{"formula": "BaGeAs₂O₈", "sg": "C2/m", "case": "biaxially strained by +1.6% in the (001) plane", "xc": "r²SCAN", "average volume per atom [A^3/atom]": 14.4}
{"formula": "Cu₂HgSiSeTe₃", "sg": "Cc", "xc": "GGA-PBEsol", "average volume per atom [A^3/atom]": 26.3}
{"formula": "GaAl2P3", "sg": "Cc", "case": "+2% uniaxial strain along [100]", "xc": "HSE", "average volume per atom [A^3/atom]": 20.6}
{"formula": "NbS", "sg": "P-6m2", "case": "-1% biaxial strain in the (10-10) plane", "xc": "r²SCAN", "average volume per atom [A^3/atom]": 15.4, "experiment": "unstrained NbS (P-6m2): volume = 15.55 Å³/atom (diffraction)"}
{"formula": "V₄TaC₅", "sg": "I4/m", "xc": "r²SCAN", "average volume per atom [A^3/atom]": 9.4}
{"formula": "LaYLiAl", "sg": "P4mm", "xc": "r²SCAN", "average volume per atom [A^3/atom]": 26.7}
{"formula": "Hf3V2C3N2", "sg": "I4/mmm", "xc": "HSE", "average volume per atom [A^3/atom]": 10.8}
{"formula": "NaYO₂", "sg": "I4₁/amd", "xc": "r²SCAN", "average volume per atom [A^3/atom]": 13.5, "experiment": "NaYO2 (C2/c): volume = 13.62 Å³/atom (diffraction)"}
{"formula": "Sn₂HgBi₂", "sg": "I4/mmm", "xc": "GGA-PBEsol", "average volume per atom [A^3/atom]": 33.4}
{"formula": "NbAl₂Co", "sg": "I4/mmm", "case": "magnetic ordering: ferromagnetic", "xc": "GGA-PBEsol", "average volume per atom [A^3/atom]": 14.3}
{"formula": "Cd₂AlIn₃S₈", "sg": "R3̄m", "xc": "HSE", "average volume per atom [A^3/atom]": 22.2}
{"formula": "Co4P6N12O", "sg": "I-43m", "xc": "GGA-PBEsol", "remark": "not the ground state", "average volume per atom [A^3/atom]": 11.0}
{"formula": "BaMgAgGa", "sg": "R3m", "case": "at 6 GPa", "xc": "GGA-PBEsol", "average volume per atom [A^3/atom]": 23.8}
{"formula": "Zn₂SnGeN₄", "sg": "Pmn2₁", "case": "biaxially strained by +0.75% in the (010) plane", "xc": "HSE", "average volume per atom [A^3/atom]": 12.5}
{"formula": "ScAu6Zn", "sg": "P4/mmm", "xc": "LDA", "average volume per atom [A^3/atom]": 16.5}
{"formula": "HfPdMnGa", "sg": "F4̄3m", "xc": "MACE-MPA-0 (machine-learned potential)", "average volume per atom [A^3/atom]": 15.7}
{"formula": "AlB2-type TaB2", "sg": "P6/mmm", "xc": "r²SCAN", "average volume per atom [A^3/atom]": 9.1, "experiment": "volume = 8.81 Å³/atom (diffraction)"}
{"formula": "In₂GaBP₄", "sg": "Amm2", "xc": "r²SCAN", "average volume per atom [A^3/atom]": 20.3}
{"formula": "YZnGa", "sg": "P6₃/mmc", "xc": "BEEF-vdW", "average volume per atom [A^3/atom]": 20.5}
{"formula": "Ir2Co5", "sg": "R-3m", "case": "+0.75% biaxial strain in the (0001) plane", "xc": "GGA-PBEsol", "average volume per atom [A^3/atom]": 11.9}
{"formula": "Sc₆Bi₂SbTe₃", "sg": "C2/m", "case": "biaxially strained by -3% in the (001) plane", "xc": "GGA-PBEsol", "average volume per atom [A^3/atom]": 24.4}
{"formula": "LaPt₁₂B₆", "sg": "R3̄m", "xc": "GGA-PBEsol", "average volume per atom [A^3/atom]": 13.7}
{"formula": "VGaF3", "sg": "Pm-3m", "case": "+2% biaxial strain in the (001) plane", "xc": "GGA-PBEsol", "average volume per atom [A^3/atom]": 13.9}
{"formula": "Ca2MgHgSb4", "sg": "I-4m2", "xc": "MACE-MPA-0 (machine-learned potential)", "average volume per atom [A^3/atom]": 27.8}
{"formula": "alpha-HgS", "xc": "PET-OMAD-S+D3(BJ) (machine-learned potential)", "average volume per atom [A^3/atom]": 21.5, "experiment": "volume = 23.55 Å³/atom (diffraction)"}
{"formula": "NaHgF3", "sg": "R3c", "xc": "GGA-PBEsol", "average volume per atom [A^3/atom]": 15.0}
{"formula": "Cd₃Zn₅S₆Te₂", "sg": "P3m1", "case": "biaxially strained by +1.6% in the (0001) plane", "xc": "Stillinger-Weber (force field)", "average volume per atom [A^3/atom]": 24.3}
{"formula": "2H-CuAlO₂", "case": "+1.6% strain applied along the [112̄0] axis", "xc": "GGA-PBEsol", "average volume per atom [A^3/atom]": 10.1, "experiment": "unstrained CuAlO2 (P63/mmc): volume = 9.99 Å³/atom (diffraction)"}
{"formula": "Hg₂Pb₃SSe₄", "sg": "R3m", "xc": "LDA", "average volume per atom [A^3/atom]": 32.3}
{"formula": "Sc₁₀MnRu", "sg": "P1̄", "xc": "MACE-MPA-0 (machine-learned potential)", "average volume per atom [A^3/atom]": 22.3}
{"formula": "Pt₃CuSi₆", "sg": "R3̄m", "xc": "r²SCAN", "average volume per atom [A^3/atom]": 15.8}
{"formula": "WAs₂", "sg": "Pa3̄", "xc": "PET-MAD-S 1.6 (machine-learned potential)", "average volume per atom [A^3/atom]": 19.9}